Simulation summary

Crystal	Symmetry	Case	Functional	Remark	Result	experiment
Na3CoO3(1 0 0)	P-1, no. 2	-	r²SCAN+U	with the H2O split	adsorption energy of H2O at a cation site -1.50 eV; relative energy of adsorption ΔE_ad(H2O) − ΔE_ad(NH3) at a surface metal or metalloid ion -0.72 eV	-
SrRh2Ga2	Fddd, no. 70	pair: Ga Rh	PET-MAD, in a cluster expansion on structures that the potential relaxed and DFT didn't	or higher	disordering temperature from a cluster expansion fitted to a machine-learning potential 4000 K; complete disordering temperature (MLIP-based cluster expansion) 4000 K	-
Sr4V4O11	Pm, no. 6	-	r²SCAN+U	-	shear modulus of elasticity 79 GPa; Young's modulus E 200 GPa	-
Zr4AlSnC2(0001)	P-6m2, no. 187	-	r2SCAN meta-GGA	-	r²SCAN adsorption energy of H -1.55 eV	-
HfZr4N5	I4/m, no. 87	Be in an interstitial position	r2SCAN meta-GGA	with one N atom pushed out of its site, with the framework broken	binding energy of a single interstitial Be atom -4.84 eV	-
Mg2ZnO3(10-12)	P-3m1, no. 164	-	r²SCAN+rVV10	-	surface energy σ 1.19 J/m2	-
AcB6	Pm-3m	-	r2SCAN meta-GGA	-	volume 10.6 Å³ per atom	-
LiSi2N3	Cmc21	(110) surface, atoms: as cut	r2SCAN meta-GGA	-	semilocal IP 5.45 eV; electron affinity (semilocal DFT) -0.30 eV	-
InV3O9	P21/m, no. 11	-	HSE06 hybrid DFT	-	theoretical direct gap E_g^dir 2.02 eV; density 5.11 g/cm3; formation energy with respect to competing phases 214 meV/atom	-
Ba2Y2O5	C2/m, no. 12	N in an interstitial position	r2SCAN meta-GGA	-	change in total cell magnetisation on addition of one nitrogen atom 1 μB	-
Ca5Al2Si3O14	C2/c, no. 15	-	r2SCAN meta-GGA	-	volume 10.4 Å³ per atom	-
Pt3Ge4	R-3m, no. 166	B in an interstitial position	r2SCAN meta-GGA	with the framework broken	binding energy of a single interstitial B atom -1.71 eV	-
YFeCo3B	P6/mmm, no. 191	-	r2SCAN meta-GGA	-	heat of formation -0.25 eV/atom	-
Rh2Sn3	P63/mmc, no. 194	-	r2SCAN meta-GGA	-	volume 20.4 Å³ per atom	-
GdCd2Sn(1 1 2)	P4/mmm, no. 123	-	r2SCAN meta-GGA	-	surface energy σ 0.89 J/m2	-
Sb2O(SO4)2	P41212, no. 92	-	DFT (PBEsol)	-	density 3.88 g/cm3; formation energy with respect to competing phases -7 meV/atom	-
Mg3As2	Ia-3	-	r²SCAN+rVV10	-	volume 23.4 Å³ per atom	volume 23.43 Å³/atom (diffraction)
Sc10Ge3Te3(0001)	P-62m, no. 189	-	r²SCAN+rVV10	-	surface energy σ 1.00 J/m2	-
Mg7Pt2Au2	Imm2	(112) surface	r2SCAN meta-GGA	-	surface energy σ 1.06 J/m2	-
Fe2Ni8Ge(1 1 2)	C2/m, no. 12	-	r2SCAN meta-GGA	-	surface energy σ 1.97 J/m2	-
Sb2O2Te	I4/mmm	-	r²SCAN+rVV10	-	density 7.27 g/cm3; formation energy with respect to competing phases 175 meV/atom; E_coh 3.59 eV/atom; N(E_F) 0.06 per eV per atom	-
NiZr4O3(PO4)(P2O7)3	P1	-	r2SCAN meta-GGA	-	density 2.98 g/cm3; formation energy with respect to competing phases 102 meV/atom; E_coh 5.88 eV/atom	-
CrTi2O5	C2/c, no. 15	-	HSE06 hybrid DFT	-	heat of formation -2.91 eV/atom	-
MnPt5	C2/m	-	r2SCAN meta-GGA	-	highest magnetic moment on any atom 4.09 μB; volume magnetization μ_0M 0.00 T; absolute value of the spin polarization at E_F 0.00 %; energetic preference for ferromagnetism over the lowest-lying alternative ordering -57.2 meV per magnetic atom	-
Ca2Al3Sn	R-3m, no. 166	-	r2SCAN meta-GGA	-	magnetic moment 0.00 μB per atom	-
GaCrTe3(0001)	R-3, no. 148	-	r²SCAN+rVV10	-	VBM depth below vacuum 5.18 eV	-
Li5Cu4P6	Immm, no. 71	-	r2SCAN meta-GGA	-	bulk elastic modulus 75 GPa	-
Pd6Al	R-3m, no. 166	-	RPBE	−1.47 eV and −1.76 eV on other faces	RPBE ΔE_ads(*S) -1.172 eV	-
CaThRh4	F-43m, no. 216	-	r2SCAN meta-GGA	-	bulk elastic modulus 159 GPa	-
Sc2Rh6P	Fm-3m, no. 225	-	r2SCAN meta-GGA	-	bulk elastic modulus 202 GPa	-
Cu2InAlSe4	I-4, no. 82	-	HSE06 hybrid DFT	-	theoretical direct gap E_g^dir 1.47 eV; theoretical E_g (with SOC) 1.39 eV	-
Pa5Sc3(1 0 4)	P4/mmm, no. 123	-	r2SCAN meta-GGA	-	workfunction 3.45 eV	-